DFT results

revPBE gives α-Ga<sub>2</sub>O<sub>3</sub> (space group R-3c, No. 167) (under 6 GPa pressure) an atomic volume of 10 Å³ per atom. Experiment gives Ga2O3 (C2/m) at ambient pressure a volume of 10.44 Å³/atom (273 K, diffraction).

rev-vdW-DF2 predicts that H2NiO2 (space group P-3m1) has an atomic volume of 8 Å³ per atom. Measurements on H2NiO2 (P-3m1) find a volume of 7.80 Å³/atom (293 K, diffraction).